At the DFT (r2SCAN) level, La5As4S (Immm) shows an average volume per atom of 28.9 Å^3/atom.

At the DFT (r2SCAN) level, Cu2CdGeTeS3 (Cm) shows an average volume per atom of 21.8 Å^3/atom.

At the r2SCANh level, Ag2HgGeTeSe3 (Cm) shows an average volume per atom of 27.7 Å^3/atom.

According to DFT-PBEsol, SmCo2Ge2 (I4/mmm) has an average volume per atom of 15.7 Å^3/atom.

According to r2SCAN+U, Li6Fe2O7 (P-1) has an average volume per atom of 9.0 Å^3/atom.

At the DFT (r2SCAN) level, ThPd (Pnma) shows an average volume per atom of 24.4 Å^3/atom. Measurements on it find a volume of 24.25 Å³/atom (diffraction).

According to DFT (r2SCAN), calcite-type lutetium orthoborate has an average volume per atom of 11.3 Å^3/atom. Experiment gives LuBO3 (R-3c) a volume of 11.31 Å³/atom (diffraction).

According to r2SCAN+rVV10, InAsTe3 (P21/m) has an average volume per atom of 30.1 Å^3/atom.